c-BN (+1% biaxial strain in the (001) plane) was studied in PBE+D4, where its volume equals 6 Å³ per atom. In the lab, unstrained BN (F-43m) shows a volume of 5.91 Å³/atom (diffraction).

Within EAM (force field), Ti2Co3Al3 (P-4m2) (-0.75% biaxial strain in the (001) plane) is found to have a volume of 15 Å³ per atom.

Within r2SCAN, cubic Sn (Ia3̄, no. 206) is found to have a volume of 32 Å³ per atom. Experiment gives Sn (I41/amd) a volume of 27.06 Å³/atom (298 K, diffraction).

Within rigid-ion Morse (force field), TiO2 (P3221) is found to have a volume of 19 Å³ per atom. In the lab, TiO2 (P42/mnm) shows a volume of 10.41 Å³/atom (diffraction).

Within PBE, tetragonal Ti₂Mo₂CN (I4̄m2, no. 119) (at 6 GPa) is found to have a volume of 12 Å³ per atom.

tetragonal CaNi₂Ge₂ (I4/mmm, no. 139) was studied in PBEsol, where its volume equals 16 Å³ per atom.

Within SevenNet-l3i5 (machine-learned potential), InGaO3 (R32) is found to have a volume of 12 Å³ per atom. As measured, InGaO3 (P63/mmc) has a volume of 11.42 Å³/atom (diffraction).

Within MACE-MPA-0 (machine-learned potential), rhombohedral ordered Mg₀.₅Zn₀.₅Te (R3m, no. 160) is found to have a volume of 32 Å³ per atom.

orthorhombic VNbSe₄ (Pmma, no. 51) was studied in r2SCAN, where its volume equals 37 Å³ per atom.

Within PET-OMAD-S (machine-learned potential), Cs2SnI6 (Fm-3m) (-1% uniaxial strain along [001]) is found to have a volume of 43 Å³ per atom. Measurements on unstrained Cs2SnI6 (Fm-3m) find a volume of 43.67 Å³/atom (293 K, diffraction).

tetragonal CoPdSi₄ (I4₁/amd, no. 141) was studied in PBEsol, where its volume equals 14 Å³ per atom.

Within PET-MAD-S 1.6 (machine-learned potential), orthorhombic Ge₂Sn₂STe₃ (Pmmm, no. 47) is found to have a volume of 28 Å³ per atom.

rhombohedral ZnHfO₃ (R3c, no. 161) was studied in PBEsol, where its volume equals 11 Å³ per atom.

tetragonal SrLaGaO₄ (I4mm, no. 107) was studied in PBE, where its volume equals 14 Å³ per atom.

tetragonal Bi₂ScAlO₆ (P4/mmm, no. 123) was studied in CHGNet 0.3.0 (machine-learned potential), where its volume equals 12 Å³ per atom.

Cd4SeTe3 (P4/mmm) was studied in PBE, where its volume equals 28 Å³ per atom.

Within PW91, tetragonal CaAg₃ (I4/mmm, no. 139) (remark: doubtful: it relaxed to a cell whose proportions differ from the given one's by over 8%) is found to have a volume of 21 Å³ per atom.

trigonal ordered AlSe₀.₇₅S₀.₂₅ (P3m1, no. 156) was studied in revPBE+D3(BJ), where its volume equals 23 Å³ per atom.

cubic Nb₃InN₄ (Pm3̄m, no. 221) was studied in PBEsol, where its volume equals 11 Å³ per atom.

Within PBEsol, cubic Pt₂ZnSn (F4̄3m, no. 216) is found to have a volume of 16 Å³ per atom.

rock-salt LaS (Fm-3m) (at 3 GPa) was studied in r2SCAN+D4, where its volume equals 24 Å³ per atom. In the lab, LaS (Fm-3m) at ambient pressure shows a volume of 24.24 Å³/atom (diffraction).

monoclinic ordered HfSi₀.₇₅Ge₀.₂₅ (P2/m, no. 10) was studied in PET-OMAD-S (machine-learned potential), where its volume equals 17 Å³ per atom.

Fe2GaAl (P4/mmm) was studied in PBE, where its volume equals 12 Å³ per atom.

B20 RuSi (+2.4% biaxial strain in the (001) plane) was studied in SevenNet-0 (machine-learned potential), where its volume equals 13 Å³ per atom.